Compound	Space group	System	experiment	Theory	Volume [Å3/atom]
HfPdSi	#216	-	HfPdSi (Pnma): volume = 16.05 Å³/atom (diffraction)	PET-OMAD-S (machine-learned potential)	18.0
ordered Cd0.5Zn0.5S0.5Se0.5	#160	-	-	PET-OMAD-S (machine-learned potential)	23.5
K3NaMg4Sb4	I4mm	-	-	DFT (PBEsol)	30.4
W2NbCN2	#156	-	-	optB86b-vdW	10.6
palladium monosulfide (PdS)	#131	-	PdS (P42/m): volume = 17.08 Å³/atom (diffraction)	DFT (PBE)	19.3
titanium(II) oxide (TiO)	#187	-	TiO (Fm-3m): volume = 9.89 Å³/atom (diffraction)	GFN1-xTB (tight binding)	10.4
aluminium nitride (AlN)	-	-0.75% strain applied along the [11-20] axis	unstrained AlN (P63mc): volume = 10.43 Å³/atom (diffraction)	MEAM (force field)	10.4
titanium(III) nitride (TiN)	-	+3.6% strain applied along the [001] axis	unstrained TiN (Fm-3m): volume = 9.49 Å³/atom (diffraction)	DFT (PBE)	9.8
B1 yttrium monoselenide	-	-	volume = 23.19 Å³/atom (diffraction)	DFT (PBEsol)	23.0
WC-type niobium(III) nitride	-	-	volume = 10.44 Å³/atom (diffraction)	CHGNet 0.3.0 (machine-learned potential)	11.1
AuCu3-type YIn3	-	-	volume = 24.33 Å³/atom (diffraction)	DFT (PBEsol)	23.8
Y2LuB6	#166	-	-	DFT (PBE)	11.8
BaCd	#221	-	-	BLYP	39.5
antifluorite dirubidium sulfide	-	-	volume = 37.31 Å³/atom (diffraction)	DFT (PBEsol)	37.7
ZnTe	F-43m	at 1.5 GPa	ZnTe (F-43m) at ambient pressure: volume = 28.22 Å³/atom (diffraction)	DFT (PBEsol)	27.2
rock-salt SnTe	Fm-3m	-	volume = 31.45 Å³/atom (diffraction)	optB88-vdW	33.8
wurtzite cadmium(II) selenide	#186	-	volume = 28.05 Å³/atom (diffraction)	DFT (PBEsol)	28.3
Cs2NaSbCl6 double perovskite	Fm-3m	-	-	optB88-vdW	31.6
Ir3Rh	#221	-	-	DFT (PBEsol)	13.9
CsCl-type PdMg	-	-	volume = 15.19 Å³/atom (diffraction)	SCAN	15.4
rock-salt potassium bromide	#225	-	volume = 35.69 Å³/atom (diffraction)	DFT (PBEsol)	35.2
hcp Y	P63/mmc	+1.5% biaxial strain in the (0001) plane	unstrained Y (P63/mmc): volume = 33.01 Å³/atom (diffraction)	AM05	32.3
rock-salt magnesium selenide	#225	-1.5% strain applied along the [110] axis	-	RPBE+D3+SOC	20.3
ordered W0.5Mo0.5Ge0.5Si0.5	#156	-	-	DFT (r2SCAN)	15.3